First-principles data

trigonal Zr₂HfS₂Se₄ (P3m1, no. 156) by rVV10 → single-crystal elastic constant C13 11.64 GPa, single-crystal elastic constant C33 43.46 GPa, single-crystal elastic constant C44 10.68 GPa, ν_VRH 0.240
monoclinic Cu₂ZnIn₂Se₃S₂ (Cm, no. 8) by HSE06 hybrid DFT → calculated VBM–CBM gap 1.1 eV
orthorhombic SnSiGe₂ (Pmc2₁, no. 26) by PBEsol+SOC → atomic volume 25 Å^3/atom
orthorhombic TiNbTaC₃ (Imm2, no. 44) by DFT (PBEsol) → calculated VBM–CBM gap 0.0 eV
monoclinic copper germanium sulfide, +0.8% uniaxial strain along [001] by DFT-LDA → calculated smallest direct gap 0.244 eV; vs observed: unstrained Cu2GeS3 (Cc): band gap = 1.59 eV (exciton photoluminescence)
BaSrAgBi (F-43m), +4.5% biaxial strain in the (111) plane by HSE06 hybrid DFT → calculated smallest direct gap 0.446 eV, ΔE vs. the undeformed cell 23.02 meV/atom, mean in-plane stress (negative in compression) 2.166 GPa
NbVB8 (C2/m) by DFT-LDA → formation enthalpy -0.2 eV/atom
cubic CaLiYIn (F-43m, no. 216) by HSE06 hybrid DFT → calculated VBM–CBM gap 0.0 eV
orthorhombic lanthanum trialuminide (Pmmn, no. 59) by PET-OMat-S (machine-learned potential) → atomic volume 22 Å^3/atom
monoclinic V₄Ni (C2/m, no. 12), on the lattice of V4Rh by DFT-LDA → mean density of states in a window of roughly ±0.2 eV centred on E_F 1.413 states/eV per atom
tetragonal LaCo₂SiAs (I4mm, no. 107) by HSE06 hybrid DFT (remark: doubtful: the cell isn't fully relaxed) → atomic volume 17 Å^3/atom
tetragonal HfWNbC₃ (I4mm, no. 107) by DFT-LDA → atomic volume 11 Å^3/atom
orthorhombic MgLa₂O₄ (Imma, no. 74) by PET-OMAD-S (machine-learned potential) → atomic volume 16 Å^3/atom
rhombohedral YLiO₂ (R-3m, no. 166) by WC → orientationally averaged effective hole mass (harmonic average) 1.328 m0
Te2As2S (R-3m) by BEEF-vdW → formation enthalpy 0.0 eV/atom
tetragonal AgTi₄ (I4/mmm, no. 139), +3% shear strain between [100] and [001] by DFT (PBEsol) → mean density of states in a window of roughly ±0.2 eV centred on E_F 1.258 states/eV per atom, ΔE vs. the undeformed cell 3.170 meV/atom, σ_shear 2.067 GPa